Computed values

Ca2SrBaP2O (space group I4mm), -0.5% strain applied along the [001] axis
functional: PBEsol
remark: without LO-TO splitting
highest phonon wavenumber at q = 0 (without LO–TO splitting): 383 cm-1

Sc3InO (space group Pm-3m)
functional: PET-OMat-S (machine-learned potential)
remark: without LO-TO splitting
highest phonon wavenumber at q = 0 (without LO–TO splitting): 435 cm-1

ICl3 (space group P-1), under 2 GPa pressure
functional: PET-OMAD-S+D3(BJ) (machine-learned potential)
remark: without LO-TO splitting
highest phonon wavenumber at q = 0 (without LO–TO splitting): 352 cm-1

ordered Ge0.5Si2.5C (space group Pmm2), +3.6% [100] uniaxial strain, lateral dimensions fixed
functional: GFN1-xTB (tight binding)
remark: without LO-TO splitting
highest phonon wavenumber at q = 0 (without LO–TO splitting): 526 cm-1

Mn2SiSe4 (space group Cmmm)
functional: HSE06
remark: without LO-TO splitting
highest phonon wavenumber at q = 0 (without LO–TO splitting): 393 cm-1

Au2SrBa4S7O (space group Cm)
functional: PBEsol
remark: without LO-TO splitting
highest phonon wavenumber at q = 0 (without LO–TO splitting): 472 cm-1

AgPdLu2 (space group P4/mmm), +1.5% strain applied along the [110] axis
functional: HSE06
remark: without LO-TO splitting
highest phonon wavenumber at q = 0 (without LO–TO splitting): 126 cm-1

PtV2Si2 (space group Immm)
functional: r2SCAN
remark: without LO-TO splitting
highest phonon wavenumber at q = 0 (without LO–TO splitting): 540 cm-1

In2Ga2PAs3 (space group R3m), +1% biaxial strain in the (10-10) plane
functional: PET-OMAD-S (machine-learned potential)
remark: without LO-TO splitting
highest phonon wavenumber at q = 0 (without LO–TO splitting): 312 cm-1

Hg2AsI2 (space group P-1)
functional: r2SCAN+D3(BJ)
remark: without LO-TO splitting
highest phonon wavenumber at q = 0 (without LO–TO splitting): 246 cm-1

PbCd2S3 (space group P63mc)
functional: PBEsol
remark: without LO-TO splitting
highest phonon wavenumber at q = 0 (without LO–TO splitting): 295 cm-1

MoSnO4 (space group P213)
functional: PBEsol
remark: without LO-TO splitting
highest phonon wavenumber at q = 0 (without LO–TO splitting): 915 cm-1
measured: MoSnO4 (P213): highest zone-centre phonon = 911 cm⁻¹ (nanostructure, Raman)

MoMn2Al (space group Fm-3m)
functional: r2SCAN
remark: doubtful; without LO-TO splitting
highest phonon wavenumber at q = 0 (without LO–TO splitting): 317 cm-1

ReBa2H7 (space group Cm), (001) in-plane biaxial strain of +1.6%
functional: PBEsol
remark: without LO-TO splitting
highest phonon wavenumber at q = 0 (without LO–TO splitting): 1982 cm-1

LiNi7 (space group Fm-3m)
functional: PBEsol
remark: without LO-TO splitting
highest phonon wavenumber at q = 0 (without LO–TO splitting): 492 cm-1

CoC2N2S2 (space group C2/m), at 2 GPa
functional: rVV10
remark: doubtful; without LO-TO splitting
highest phonon wavenumber at q = 0 (without LO–TO splitting): 2120 cm-1